Simulation summary

NaTlRhMo2O15P3 (Pmn2_1, orthorhombic) was studied in r2SCAN+U, where its cell volume per atom equals 13.2 Å³/atom.
PoTe2 (P-3m1) was studied in r2SCAN+D4, where its shear modulus equals 14 GPa and its Young's modulus E equals 36 GPa.
Within r2SCAN+rVV10, phosphorus pentoxide (P2O5) (P2_1, monoclinic) is found to have a cell volume per atom of 13.4 Å³/atom. Measurements on P2O5 (Pnma) find a volume of 11.69 Å³/atom (diffraction).
IrSr3O5 (P4/mbm, tetragonal) was studied in r2SCAN (remark: the magnetic order is undecided), where its maximum local magnetic moment equals 0.33 μB, its magnetic polarization J equals 0.00 T and its energy of the lowest non-ferromagnetic order relative to the ferromagnetic state equals -2 meV per magnetic atom.
PtMnMgCuSe4 (P4/nmm, tetragonal) was studied in r2SCAN+rVV10, where its maximum local magnetic moment equals 4.28 μB, its magnetic polarization J equals 0.00 T, its modulus of the electron spin polarization P(EF) equals 0.00 % and its energy of the lowest non-ferromagnetic order relative to the ferromagnetic state equals -4 meV per magnetic atom.
Within r2SCAN, Bi4SnCa4 (R3m, rhombohedral) is found to have a magnetic moment per atom of 0.00 μB/atom.
MoCrNa2O4 (P2/m, monoclinic) was studied in r2SCAN+U, where its shear modulus equals 76 GPa and its Young's modulus E equals 189 GPa.
V2TiS7 (P2_1/m, monoclinic) was studied in r2SCAN+rVV10, where its ρ equals 3.32 g/cm^3, its energy relative to the most stable decomposition products equals 40 meV/atom, its cohesive energy Ec equals 4.69 eV/atom and its density of states at the Fermi energy equals 0.18 per eV per atom.
AlFe4GeSi4 (P4/mmm, tetragonal) (double counting: fixed, bands: r2scan, kelvin: 600) was studied in r2SCAN+DMFT at 600 K with a fixed double counting, where its magnetic-ion share of the DMFT DOS at the gap edge where that share is smaller (0 if gapless or if a wide band sets the gap) equals 0.00 %.
Within r2SCAN, MgZrFe2Co2 (Imm2) is found to have a bulk modulus B of 132 GPa.
Within r2SCAN, Ba2Si(BF4)2F6 (P1) is found to have a heat of formation of -3.63 eV/atom.
Y4MnN5 (C2/m) was studied in r2SCAN, where its energy relative to the most stable decomposition products equals 4 meV/atom.
Fe4Nb4TaP4 (I4/m, tetragonal) was studied in r2SCAN, where its ρ equals 8.44 g/cm^3, its energy relative to the most stable decomposition products equals 1 meV/atom, its cohesive energy Ec equals 5.82 eV/atom and its density of states at the Fermi energy equals 0.50 per eV per atom.
Mn7ScS8 (Fm-3m) was studied in r2SCAN, where its calculated band-gap energy equals 0.00 eV.
Within r2SCAN+rVV10, Y2GeTe4 (Imma, orthorhombic) is found to have a heat of formation of -1.14 eV/atom.
Within r2SCAN, K2FrAs (P-3m1, trigonal) is found to have a bulk modulus B of 12 GPa.